Computed values

When a free-standing 2D crystal of Nb$_2$CSe$_2$ (P-3m1) (1 layer) is calculated with r2SCAN (remark: doubtful: it includes the strain energy of another functional's geometry), the E$_{form}$ is -0.92 eV/atom. We ran r2SCAN on Mg6YSc3Co4 (Cm) and found that its E$_{form}$ is -0.07 eV/atom. We ran r2SCAN on ordered ZnS$_{0.5}$Te$_{0.5}$ (I-42d) and found that its E$_{form}$ is -0.75 eV/atom. We ran HSE06 on Ga$_6$PAs$_2$Sb$_3$ (Cm) and found that its E$_{form}$ is -0.33 eV/atom. We ran PBEsol on Sc$_2$ZnAl$_3$ (Pmm2) and found that its E$_{form}$ is -0.47 eV/atom. We ran vdW-DF3-opt2 on CuIn$_2$Sn$_2$ (C2/c) (remark: doubtful: it includes the strain energy of another functional's geometry) and found that its E$_{form}$ is 0.01 eV/atom. When Sr$_4$Ag$_3$AuBi$_4$ (P-43m) is calculated with HSE06, the E$_{form}$ is -0.67 eV/atom. We ran r2SCAN on Mg2Cd2Se3Te (R3m) and found that its E$_{form}$ is -1.03 eV/atom. We ran r2SCAN+D3(BJ) on a free-standing 2D crystal of WMo$_2$Se$_3$Te$_3$ (Cm) (1 layer) and found that its E$_{form}$ is -0.36 eV/atom. We ran PBEsol on Ti$_4$RuCoCu$_2$ (P4mm) and found that its E$_{form}$ is -0.17 eV/atom. We ran r2SCAN on Ti$_6$C$_5$ (C2/m) and found that its E$_{form}$ is -1.04 eV/atom. We ran PBEsol on NiHf (P31m) and found that its E$_{form}$ is -0.44 eV/atom. Experimentally, NiHf (Cmcm) has a formation enthalpy of -96.6 kJ/mol (298 K, direct synthesis calorimetry). When HfNH (F-43m) is calculated with HSE06, the E$_{form}$ is -1.31 eV/atom. We ran SevenNet-l3i5 (machine-learned potential) on Ba4Ta2O9 (P63/m) and found that its E$_{form}$ is -2.96 eV/atom. When Zr2Nb2C3 (C2/m) is calculated with RPA@r2SCAN, the E$_{form}$ is -0.83 eV/atom. We ran SevenNet-0 (machine-learned potential) on K$_2$AgVCl$_6$ (P-3m1) and found that its E$_{form}$ is -1.46 eV/atom.